When a neutral lead interstitial (Pb_i) in PbPoMnO6 in P312 (27 atoms per supercell) is calculated with mBJ, the net spin moment of the cell is 7 μB and the largest spin moment on one atom is 2.503 μB.

When germanium replacing aluminum (Ge_Al) in AlVO4 in P2/c (1/4 substitution) is calculated with mTASK (remark: doubtful), the calculated widest gap near the Fermi level is 1.355 eV.

We ran SevenNet-l3i5+D3(BJ) (machine-learned potential) on In2HfSiO7 in Cm and found that its lowest optical phonon at the zone centre (negative if imaginary) is 69.94 cm⁻¹.

When a Ca2Pt2Cd(010) slab in Immm (film thickness 5.8 Å) is calculated with r2SCAN meta-GGA, the work function is 3.6 eV.

When a film, in (101) orientation, of Sr2Ag2In (approximately 9 Å thick, indexed in the unit cell of the ordered structure) is calculated with HISS, the density of states within about 0.2 eV of the Fermi level is 0.516 states/eV per atom.

We ran HSE06 hybrid DFT on CdZn3S2Se2 in R3m and found that its calculated widest gap near the Fermi level is 2.368 eV and its calculated gap between filled and empty levels is 2.368 eV.

When a Ni3In(100) slab in I4/mmm (film thickness 5.7 Å) is calculated with vdW-DF-C09 (remark: doubtful: it includes the strain energy of another functional's geometry), the surface energy is 2.3 J/m².

We ran r2SCAN meta-GGA on post-perovskite MnGeO3 (remark: not the ground state) and found that its lattice constant a is 2.855 Å, its lattice constant b is 9.649 Å and its lattice constant c is 7.023 Å.

We ran r2SCAN meta-GGA on NbTaMo7 in Fmm2 and found that its density of states within about 0.4 eV of the Fermi level is 0.497 states/eV per atom and its energy of mixing from NbMo8 and NbTa8 in the I4/mmm structure is -46.60 meV/atom.

When CsCaHClF in Pmmm is calculated with AFQMC, the cohesive energy is 3.682 eV/atom.

We ran DFT (PBEsol) on a NaGaO2(110) slab in I-42d (film thickness 3.7 Å) and found that its surface energy is 0.7 J/m².

Measurements on Ni2AuSn4 (R-3m) find a = 4.226 Å (diffraction). We ran r2SCAN meta-GGA on Ni2AuSn4 in R-3m and found that its lattice constant a is 4.239 Å and its lattice constant c is 26.59 Å.

When a Li3SbNi2O6(010) slab in C2/m (film thickness 8.9 Å) is calculated with r2SCAN meta-GGA, the surface energy is 1.4 J/m².

When molybdenum replacing tin (Mo_Sn) in Cu2HgSnTe4 in I-42m (1/4 substitution) is calculated with HSE06 hybrid DFT (remark: doubtful: it includes the strain energy of another functional's geometry), the substitution energy is 2.3 eV.

Measurements on bulk Cd2ZnSe3 (alloy, P63mc) find a band gap of 1.99 eV (295 K, photoluminescence). When the (010) surface of Cd2ZnSe3 in Imm2 (18.9 Å film) is calculated with r2SCAN+D3(BJ)-ATM, the calculated smallest direct gap is 1.521 eV.

When S substituting for Cl in BaBi4O6Cl2 in I4/mmm (1 in 4) is calculated with rVV10, the substitution energy is 1.5 eV.

When a film, in (110) orientation, of CeC2 (thickness ~10 Å, La replacing the outermost Ce atoms) is calculated with DFT (PBEsol), the density of states within about 0.2 eV of the Fermi level is 0.859 states/eV per atom.

We ran DFT (PBEsol) on a neutral nickel monovacancy (V_Ni) in Hf2NiSi3 in Fmmm (36-atom cell, chemical potentials of the pure elements) and found that its formation energy is 1.3 eV.

When copper replacing magnesium (Cu_Mg) in MgZn2Se3 in I-4m2 (Cu doping level: 20%) is calculated with r2SCAN+rVV10, the net spin moment of the cell is 1 μB and the largest spin moment on one atom is 0.317 μB.

When a BaRhBiO6(11-20) slab in P312 (film thickness 8.1 Å) is calculated with BEEF-vdW, the largest spin moment on one atom is 0.394 μB.

When the (010) surface of BaZnIn in C2/m (7.5 Å film) is calculated with HSE06 hybrid DFT (remark: doubtful: it includes the strain energy of another functional's geometry), the surface energy is 0.6 J/m².

We ran HISS on a film, in (11-20) orientation, of MgYAu4Zn2 (with a thickness of about 9 Å) and found that its density of states within about 0.2 eV of the Fermi level is 0.398 states/eV per atom.

When a HfCuGe2(100) slab in P4/nmm (film thickness 3.8 Å) is calculated with vdW-DF-cx, the density of states within about 0.2 eV of the Fermi level is 0.449 states/eV per atom.

When antimony replacing tungsten (Sb_W) in WGe2 in I4/mmm (1/9 substitution) is calculated with SevenNet-0 (machine-learned potential), the substitution energy is 2.0 eV.